Calculated properties

A sheet of GeBi2Te4 (+1.6% uniaxial strain in its plane, at right angles to a shortest lattice vector) was studied in HSE06@PBE, where its theoretical minimum direct energy gap equals 1.452 eV.

CuSn4 in Ccce, No. 68 ((001) biaxial strain, ε = +2%) was studied in PBE, where its mean atomic volume equals 25.1 Å^3/atom.

Mo2CrN3 in Cmc21, No. 36 ((001) biaxial strain, ε = +1.2%) was studied in PBEsol, where its mean atomic volume equals 9.3 Å^3/atom.

Within MACE-MPA-0 (machine-learned potential), SrSnTi2O6 in P4/mmm is found to have a formation energy from the elements of -2.82 eV/atom.

Na4GeO3 in Cc, No. 9 (with the lattice vectors of Na4SnO3) was studied in PBEsol0, where its theoretical energy band gap equals 3.31 eV.

trigonal tellurium ((0001) biaxial strain, ε = +0.8%) was studied in PET-MAD-S 1.6+D3(BJ) (machine-learned potential) (remark: without LO-TO splitting), where its top zone-centre optical mode equals 137 1/cm. Measurements on unstrained Te (P3121) find a highest zone-centre phonon of 141.2 cm⁻¹ (powder, Raman).

Within SevenNet-0 (machine-learned potential), MgCoAu in Amm2, No. 38 (at p = 10 GPa) (remark: doubtful: it relaxed to a cell whose proportions differ from the given one's by over 8%) is found to have a mean atomic volume of 14.3 Å^3/atom.

Within PET-OMAD-S (machine-learned potential), a sheet of Sn2SSe (remark: without LO-TO splitting) is found to have a top zone-centre optical mode of 265 1/cm.

rocksalt lithium hydride ((001) biaxial strain, ε = -1%) was studied in PBEsol, where its theoretical density equals 0.852 g/cm3, its mean NN distance equals 1.970 angstrom, its minimum first-shell distance around Li equals 1.970 angstrom, its distance from lithium to the furthest atom in its first coordination sphere equals 1.995 angstrom and its strain perpendicular to the (001) plane equals 0.229 %. As measured, unstrained LiH (Fm-3m) has a density of 0.778 g/cm³ (single crystal, 298 K, 7Li isotope).

Within PBEsol, Mn6GaSn in P-6m2, No. 187 is found to have a density of states within about 0.2 eV of the Fermi energy of 1.415 states/eV per atom, a spin polarization P close to the Fermi level of 46.91 % and a largest on-site spin moment of 1.436 Bohr magnetons.

Within LDA, AlCu in R-3m, No. 166 ((10-10) biaxial strain, ε = +1%) (remark: doubtful) is found to have a ⟨vF⟩ of 7.768 10⁵ m/s.

CuBi in P63/mmc, No. 194 (+3.6% axial strain along [1-100] at fixed cross-section) was studied in PET-MAD-S 1.6 (machine-learned potential), where its softest optical mode frequency at q = 0 (negative if unstable) equals 43.46 1/cm.

MnFeCo3Ni3 in R-3m, No. 166 ((0001) biaxial strain, ε = +1.5%) was studied in PBE, where its density of states within about 0.2 eV of the Fermi energy equals 1.144 states/eV per atom, its spin polarization P close to the Fermi level equals -25.69 % and its largest on-site spin moment equals 2.838 Bohr magnetons.

Within r2SCAN, GeSi5N8 in Pm, No. 6 (-3% (010) biaxial strain, out-of-plane dimension fixed) is found to have a hole effective mass mh* harmonically averaged over directions of 0.994 m_e, an E_strained − E_unstrained of 39.02 meV/atom and a ⟨σ∥⟩ (tension positive) of -20.05 GPa.

Mo4O5 in I4/m, No. 87 was studied in PBE (remark: doubtful: the cell's symmetry or starting geometry may have kept it from a lower structure), where its mean atomic volume equals 11.1 Å^3/atom.

ZrTi7Si8 in Amm2, No. 38 was studied in AM05, where its density of states within about 0.4 eV of the Fermi energy equals 0.589 states/eV per atom.